Computed values

formula & space group & case & method & remark & result & measured \\
\hline
OsKOCl$_4$ & - & Cs$_{K}$ in a sheet, 1 in 4 & mBEEF & - & D(E) averaged from about 0.4 eV below to about 0.4 eV above E$_F$ 0.488 states/eV per atom; spin polarisation of the electronic states near the Fermi level -38.24 %; largest local magnetic moment (spin contribution) 0.434 Bohr magnetons & - \\
Sc$_2$YN$_3$ & Pmmn & - & PBEsol & - & G$_{Hill}$ 146.2 GPa; Hill-averaged Young's modulus 350.8 GPa; Poisson's ratio (Voigt–Reuss–Hill average) 0.200; longitudinal wave speed c$_L$ in a polycrystal 8.825 km/s; shear sound speed (polycrystalline) 5.404 km/s; Θ$_D$ (elastic) 771.3 K & - \\
In$_2$ZnAg$_4$ (100) surface & C2/m & 17.4 Å film & HSE06 & - & D(E) averaged from about 0.2 eV below to about 0.2 eV above E$_F$ 0.265 states/eV per atom & - \\
Zn$_5$Ag$_2$Ir & C2/m & - & OFR2 & - & D(E) averaged from about 0.4 eV below to about 0.4 eV above E$_F$ 0.289 states/eV per atom & - \\
Al$_2$In$_3$N$_2$P$_3$ (010) surface & Imm2 & 7.7 Å film & HSE06 & - & EA 4.1 eV & - \\
Hf2Zr2SnS10 & C2/m & sheet, 1 layer & HISS & - & EA 5.3 eV & - \\
copper(II) aluminate & I4$_1$/amd & Au$_{Cu}$, 1 in 4 & HSE06 & - & net spin magnetization integrated over the cell 4 Bohr magnetons; largest local magnetic moment (spin contribution) 0.836 Bohr magnetons & - \\
Sc5NO5 & C2/m & neutral Sc vacancy (site 1 of 3), 33-atom cell, from the pure elements & HSE06 & doubtful: it includes the strain energy of another functional's geometry & formation energy E$_f$ 1.1 eV & - \\
RuVTe$_3$ & R$\bar{3}$ & - & PBEsol+SOC & - & net magnetization 0.3 Bohr magnetons per atom & - \\
Al$_8$As$_7$Sb & Cm & neutral Al$_{As}$ (site 4 of 7), 32-atom cell & AM05 & doubtful: the moment doesn't fit the electron count, so bands are partly filled on this k-mesh & net spin magnetization integrated over the cell 1 Bohr magnetons; largest local magnetic moment (spin contribution) 0.263 Bohr magnetons & - \\
NiTeS & - & two-dimensional structure & r²SCAN & - & a 3.535 Å; thickness between the outermost atoms 2.552 Å & - \\
CoFeTa$_4$ (100) surface & I422 & 12.1 Å film & vdW-DF2 & doubtful: it includes the strain energy of another functional's geometry & γ$_{surf}$ 2.4 J/m² & - \\
CuCo$_3$ (110) surface & P4/mmm & 7.0 Å film & HSE06 & doubtful: it includes the strain energy of another functional's geometry & γ$_{surf}$ 1.7 J/m² & - \\
GaInSb$_2$ & R3m & Cd$_{In}$ (site 2 of 2), 1 in 8 & PBEsol & - & D(E) averaged from about 0.4 eV below to about 0.4 eV above E$_F$ 0.153 states/eV per atom & - \\
Ga$_2$Pd$_3$Hf & P$\bar{3}$m1 & Cd$_{Pd}$ (next to 7 Ga, 1 Hf and 6 Pd), 1 in 18 & r²SCAN & - & a 4.437 Å; c lattice constant 11.25 Å; ⟨d⟩ from the doped site to its 14 NNs 2.928 Å; ΔV$_{atom}$/V$_{atom}$ 1.657 % & - \\
Ag$_4$Br$_3$I & I$\bar{4}$2m & neutral V$_{Br}$ (site 1 of 2), 32-atom cell & HSE06 & - & calculated largest energy gap near the Fermi level 2.530 eV; calculated HOMO-LUMO energy gap ΔE$_{HL}$ 0.000 eV & undoped AgBr0.75I0.25 (alloy, Fm-3m): band gap = 2.45 eV (4.2 K, analysis of the indirect optical absorption edge) \\
palladium phosphide sulfide & P2$_1$3 & neutral V$_{S}$, 24-atom cell, from the pure elements & r²SCAN & - & formation energy E$_f$ 2.0 eV & - \\
Sn$_2$PtFeNb$_2$ & Fdd2 & Tl$_{Sn}$, 1 in 8 & r²SCAN & - & a 8.687 Å; unit-cell parameter b 8.684 Å; c lattice constant 12.14 Å; ⟨d⟩ from the doped site to its 10 NNs 2.915 Å; ΔV$_{atom}$/V$_{atom}$ 0.972 % & - \\
Na3Ba3PBi2 & P31m & neutral F interstitial, 27-atom cell & r2SCAN+rVV10 & - & calculated largest energy gap near the Fermi level 0.915 eV; calculated HOMO-LUMO energy gap ΔE$_{HL}$ 0.000 eV & - \\
PtSn$_4$S$_{10}$ & P$\bar{3}$m1 & neutral V$_{Sn}$ (site 2 of 2), 45-atom cell, from the pure elements & vdW-DF2 & doubtful: it includes the strain energy of another functional's geometry & formation energy E$_f$ 2.3 eV & - \\
CdMg$_2$S$_2$Se & Cmc2$_1$ & - & SCAN & doubtful: it includes the strain energy of another functional's geometry & formation energy from the elements -1.3 eV/atom & - \\
AlGa$_3$N$_2$P$_2$ (11$\bar{2}$0) surface & R3m & 5.3 Å film & PBEsol & - & EA 4.6 eV & - \\
Ni$_2$Co & P$\bar{3}$m1 & - & PET-OMat-S (machine-learned potential) & - & G$_{Hill}$ 98.07 GPa; Hill-averaged Young's modulus 251.8 GPa; elastic stiffness c11 357.1 GPa; elastic stiffness c12 130.3 GPa; elastic stiffness c13 98.95 GPa; elastic stiffness c33 379.4 GPa & - \\
Al$_2$LaSr$_2$Ge$_4$ & C2/m & - & PBEsol & - & formation energy from the elements -0.6 eV/atom & - \\
SnRb$_2$BrCl$_5$ & I4mm & - & PBEsol & - & calculated band-gap energy 2.1 eV & - \\
InGa5As3Sb3 & Pm & neutral Sb vacancy (next to 4 Ga), 24-atom cell & r²SCAN & - & average outward breathing displacement of the defect's nearest neighbours -0.259 Å; largest displacement of a host atom 0.564 Å & - \\
TlYSSe (11$\bar{2}$0) surface & P6$_3$mc & 10.1 Å film & HISS & doubtful: it includes the strain energy of another functional's geometry & γ$_{surf}$ 0.6 J/m² & - \\
WNb$_3$Si$_2$C$_6$ & P3m1 & Al$_{Si}$ (site 1 of 2), 1 in 6 & PET-MAD-S 1.6 (machine-learned potential) & - & substitution energy E$_{sub}$ -0.4 eV & - \\
CdPb$_4$S$_3$Se$_2$ (11$\bar{2}$0) surface & R3m & 8.3 Å film & HSE06 & - & average nearest-neighbor distance ⟨d$_{NN}$⟩ 2.693 Å; film thickness (nucleus to nucleus) 6.982 Å; min. internuclear distance 2.539 Å & - \\
M-type yttrium orthotantalate & - & - & DD-r2SCANH & - & calculated largest energy gap near the Fermi level 6.702 eV; calculated HOMO-LUMO energy gap ΔE$_{HL}$ 6.702 eV & band gap = 5.0 eV (transmittance) \\
AlZn$_2$Y$_4$Mg (10$\bar{1}$0) surface & R$\bar{3}$m & 5.9 Å film & HSE06 & doubtful: it includes the strain energy of another functional's geometry & γ$_{surf}$ 1.2 J/m² & - \\
Zn$_2$Pt$_4$Sc$_7$Zr & Cm & middle pair & r2SCAN+rVV10 & - & D(E) averaged from about 0.4 eV below to about 0.4 eV above E$_F$ 0.641 states/eV per atom & - \\